r2SCAN meta-GGA predicts that SrCu5Zn7 (Imm2) has a CIELAB lightness of 88, an a* coordinate in CIELAB color space of 0.00, a CIELAB b* (+ yellow, − blue) of 6 and a CIELAB chroma of 6.

r2SCAN+U gives AgCu3Mn4O12 (Im-3) a small-sphere absorption in water over the 400–700 nm range of 9.4 μm²/μm³ and a small-sphere absorption in water over the 700–1350 nm range of 3.9 μm²/μm³.

r2SCAN meta-GGA predicts that VNi4Ge (C2/m) has a C44 of 83.8 GPa, a C55 of 49.1 GPa, a C66 of 93.3 GPa, a C15 of 36.8 GPa, a C25 of -32.4 GPa and a C35 of -8.0 GPa.

r2SCAN+U gives Na6Co(SO4)4·4H2O (P-1) a VB1–VB2 splitting in the spin channel of the VBM of 0.03 eV and a depth of the opposite-spin valence-band top below the VBM of 0.05 eV.

r2SCAN+rVV10 shifted to the HSE06 gap predicts that Sc2In3PuTe6 (C2/m) has a calculated absorption onset relative to the band gap of 0.17 eV, a photon energy hν at the 10 per micron onset of direct absorption of 0.60 eV, an absorption coefficient at 589 nm from direct transitions of 25 per μm and a maximum theoretical PV efficiency for a 0.5-micrometer-thick absorber (direct absorption only) of 5.8 %.

r2SCAN meta-GGA predicts that Rh3GaB (P63/mmc) has a real dielectric function ε1(633 nm) of -5.0 and an imaginary dielectric function ε2(633 nm) of 27.

r2SCAN meta-GGA gives the 57Fe Mössbauer parameters of LiPm2FeO6 (R-3) (remark: 4f moments left out) a Fe IS vs. α-Fe of -0.36 mm/s, a Mössbauer quadrupole splitting of iron of 0.07 mm/s, an EFG tensor eigenvalue Vzz for Fe of 0.42 ×10²¹ V/m², an EFG asymmetry (Fe) of 0.16 and a μ_spin in the Fe atomic sphere of 2.39 μ_B.

r2SCAN+rVV10 gives Tl2CdBr3Cl (Immm) a formation energy of -1.04 eV per atom.

r2SCAN meta-GGA gives La3PdO (Pnma) a CIELAB lightness of 79, an a* coordinate in CIELAB color space of -1, a CIELAB b* (+ yellow, − blue) of 16 and a CIELAB chroma of 16.

r2SCAN meta-GGA predicts that AgIn2SbO6 (R3) has a V/N of 13.0 Å3/atom.

r2SCAN meta-GGA predicts that CsSi (cesium monosilicide) (P-43n) has an electron band mass of 1.60 m0.

r2SCAN+U gives U4PuO10 (R-3m) a current spin polarization of 100 %.

r2SCAN+rVV10 predicts that C4H6ClN3O5 (Pca21) has a V/N of 9.7 Å3/atom. Measurements on C4H6ClN3O5 (Pca21) find a volume of 9.95 Å³/atom (100 K, diffraction).

r2SCAN meta-GGA predicts that Ce2NiIr (P21/m) has a magnetic moment of 0.20 μB per atom.

r2SCAN meta-GGA gives Li3Mg2IrO6 (C2/m) a ΔE_hull of 12 meV/atom, an atomisation energy per atom of 4.78 eV per atom, a density of 5.40 g/cc and a ΔEf with SOC of -2.096 eV per atom.

r2SCAN+rVV10 predicts that CsYS4 (P4/nbm) has an average QTAIM atomic volume of Cs of 36.6 Å³, an average QTAIM atomic volume of Y of 14.2 Å³ and an average QTAIM atomic volume of S of 25.0 Å³.